Simulation summary

Crystal & Space group & System & Theory & Remark & Result & observed \\
\hline
hexagonal AlCu & P-6m2, no. 187 & - & BLYP & - & volume per atom 14.4 Å^3/atom & AlCu (C2/m): volume = 14.03 Å³/atom (diffraction) \\
cubic ordered Al$_{0.75}$In$_{0.25}$N & P-43m, no. 215 & in the InGa$_{3}$N$_{4}$ lattice & PBE & - & lowest zone-centre optic mode frequency (negative when imaginary) 188.5 cm⁻¹ & - \\
rhombohedral RuTa$_{3}$O$_{8}$ & R-3, no. 148 & in the RuIr$_{3}$O$_{8}$ lattice & r2SCAN & - & calculated band gap 0.00 eV & - \\
orthorhombic ordered RuP$_{0.5}$As$_{0.5}$ & Pmc2$_{1}$, no. 26 & +4.5% [010]/[001] shear strain & PBE & - & average nearest-neighbor distance 2.330 Å; shortest Ru–neighbor distance in the first coordination shell 2.248 Å; maximum distance from Ru to its first-shell neighbors 2.651 Å & - \\
Mo2VReS8 & P-6m2 & - & PBE+D3(BJ) & - & D(E) averaged from about 0.4 eV below to about 0.4 eV above E$_{F}$ 0.360 states/eV per atom; highest spin moment of any atom 0.569 Bohr magnetons & - \\
rhombohedral ordered Si$_{0.5}$Ge$_{0.5}$ & R-3m, no. 166 & (10-10)-plane biaxial strain: +3% & PET-OMat-S (machine-learned potential) & - & lowest zone-centre optic mode frequency (negative when imaginary) 88.45 cm⁻¹ & - \\
TaVS5 & I4mm & at 4 GPa & PBEsol & - & D(E) averaged from about 0.2 eV below to about 0.2 eV above E$_{F}$ 0.522 states/eV per atom & - \\
monoclinic ordered Sn$_{0.5}$Ge$_{0.5}$Se$_{0.5}$Te$_{0.5}$ & Pm, no. 6 & uniaxial ε_[010] = +1.6%, ε$_{⊥}$ = 0 & rev-vdW-DF2 & - & calculated direct gap E$_{g}$,dir 0.556 eV & - \\
orthorhombic HfSnO$_{4}$ & Cmmm, no. 65 & (001)-plane biaxial strain: +2% & PBE & - & a 6.984 Å; unit-cell parameter b 7.035 Å; unit-cell edge length c 3.186 Å; D$_{calc}$ 7.664 g/cm^3; average nearest-neighbor distance 2.095 Å; shortest O–neighbor distance in the first coordination shell 2.087 Å & - \\
trigonal TiPBr & P3m1, no. 156 & - & PBE+D3(BJ) & doubtful & effective mass of electrons 1.08 m₀ & - \\
CaFe4P2 & P42/mnm & - & PBE & - & highest spin moment of any atom 0.950 Bohr magnetons & - \\
trigonal InAuSb$_{2}$ & P3m1, no. 156 & - & LAK & - & calculated band gap 0.00 eV & - \\